Compound & Symmetry & Case & Theory & Remark & Result & experiment \\
\hline
Bi$_3$O$_{14}$SbSr$_4$ & C2/m & - & PBEsol & - & atomic volume 14.8 Å3/atom & - \\
AuIn$_3$Pd$_{12}$ & P4/mmm & - & r2SCAN & - & calculated band gap E$_g$ 0.00 eV & - \\
ZrPdSi & Pnma & - & PET-OMat-S (machine-learned potential) & - & bulk modulus 155 GPa & - \\
Al$_5$As$_3$NSb & Cm & - & PET-OMat-S (machine-learned potential) & - & atomic volume 22.4 Å3/atom & - \\
Hg$_2$SSe$_2$Zn & P3m1 & at 3 GPa & MS-B86bl & - & average DOS within approximately ±0.2 eV of the Fermi level 0.415 states/eV per atom & - \\
Co$_2$GaHf$_2$InIr$_2$ & P$\bar{4}$m2 & +2% biaxial strain in the (001) plane & PBEsol & - & average DOS within approximately ±0.2 eV of the Fermi level 0.596 states/eV per atom; strain-induced change in total energy 12.95 meV per atom; average in-plane stress (tensile positive) 6.865 GPa & - \\
Sr2VS4 & I4/mmm & - & HSE06 & - & largest on-site spin moment 1.465 Bohr magnetons & - \\
Si$_5$Sn & P2/c & - & PBEsol & - & lowest zone-center optical phonon frequency (negative if imaginary) 77.14 1/cm & - \\
Sr2MnReO6 & Fm-3m & - & r2SCAN & doubtful & a 7.915 Å; mass per unit volume 6.864 g/cm3; nearest-neighbor distance averaged over all atoms 2.122 Å & - \\
IrTi & P4/mmm & -0.8% uniaxial strain along [001] & OFR2 & doubtful & strain-induced change in total energy 0.973 meV per atom & - \\
Au$_8$In & I4/mmm & - & PBEsol & - & ΔH$_f$ -0.07 eV per atom & - \\
Br$_2$CaO$_6$ & C2/c & - & PBEsol & doubtful: two programs disagree under PBEsol & conduction-band effective mass 0.98 m0 & - \\
CuCoSnSe4 & Imma & +3% biaxial strain in the (001) plane & HSE06 & - & atomic volume 21.6 Å3/atom & - \\
Cl$_4$MoOTl & C2 & +3% uniaxial strain along [001], other dimensions held & HSE06 & - & net magnetization 0.14 μB/atom & - \\
ScCr2Ge2 & I4/mmm & - & PBEsol+U & - & average DOS within approximately ±0.2 eV of the Fermi level 0.511 states/eV per atom; largest on-site spin moment 2.030 Bohr magnetons & - \\
Cu$_7$Rh & P$\bar{6}$m2 & - & revTPSS & - & average DOS within approximately ±0.2 eV of the Fermi level 0.402 states/eV per atom & - \\
CInYb$_3$ & Pm$\bar{3}$m & - & PBEsol & - & reflectance at 589 nm 52.50 %; refractive index at 589 nm 1.447; extinction coefficient at 589 nm 2.489; refractive index at 193 nm 0.879; extinction coefficient at 193 nm 1.489 & - \\
Zn4O3S & I-42m & +1.6% uniaxial strain along [110] & r2SCAN & - & atomic volume 13.5 Å3/atom & - \\
As$_2$BiSn$_4$ & P1 & - & PET-OMat-S (machine-learned potential) & - & bulk modulus 30 GPa & - \\
Na$_2$NbO$_4$Tl & I$\bar{4}$2m & - & MS-PBEl & - & atomic volume 17.5 Å3/atom & - \\
F$_7$PbSb & P$\bar{1}$ & - & r2SCAN+rVV10 & - & ΔH$_f$ -2.61 eV per atom & - \\
AlH$_6$KRu & P312 & - & MACE-MPA-0 (machine-learned potential) & - & ΔH$_f$ -0.31 eV per atom & - \\
rhombohedral Ba$_2$BiO$_6$Sb & - & - & MACE-MPA-0 (machine-learned potential) & doubtful: the cell is unstable against strain in DFT & bulk modulus 121 GPa & - \\
Y4AlSiNO8 & P21/c & - & HSE06 & - & calculated band gap E$_g$ 5.26 eV & band gap = 4.56 eV (powder, 295 K, diffuse reflectance) \\